First-principles data

- ordered Mg₀.₅Hg₀.₅Te [I4̄2d]: DD-r2SCANH with spin-orbit coupling calculated band gap 1.64 eV
- Y₂TiS₅ (yttrium titanium sulfide) [P1], nonmagnetic calculation: r2SCAN+rVV10 calculated band gap 0.00 eV
- CsSrSb (cesium strontium antimonide) [P4/nmm]: an optimally tuned hybrid with spin-orbit coupling calculated band gap 2.44 eV
- Na₄CdO₃ (sodium cadmium oxide) [P1̄]: GW (G0W0 from HSE06) calculated band gap 3.91 eV
- Be₁₁CN₆ [R3]: HSE06 calculated band gap 4.05 eV
- Ba₂CuCoN₂ (barium copper cobalt nitride) [Pbcm]: r2SCAN calculated band gap 0.00 eV
- LaMnSiO₅ [C2/c]: HSE06 calculated band gap 3.67 eV
- Cu₂CdGeTeSe₃ [Cm]: HSE06 calculated band gap 0.79 eV
- silicon monoselenide [P1]: r2SCAN+rVV10 calculated band gap 1.26 eV
- Ho2(SO4)3 [P2/c]: HSE06 (remark: 4f levels left out) calculated band gap 7.14 eV
- CdBr₂Cl₃ [P1̄]: DD-r2SCANH with spin-orbit coupling calculated band gap 3.60 eV
- Lu₂CdS₄ (lutetium cadmium sulfide) [I4̄2d]: r2SCAN calculated band gap 2.29 eV; vs experiment: Lu2CdS4 (Fd-3m): band gap 2.5 eV (powder, 300 K, optical)
- SnGe3Te4 [R3m]: HSE06 calculated band gap 0.22 eV
- chromium(III) oxide [R32]: HSE06 calculated band gap 3.79 eV; vs experiment: Cr2O3 (eskolaite, R-3c): band gap 3.5 eV
- RbSrSnNbO₆ [F4̄3m]: HSE06 calculated band gap 4.95 eV
- Sr₂AsI [R3̄m]: HSE06 calculated band gap 2.18 eV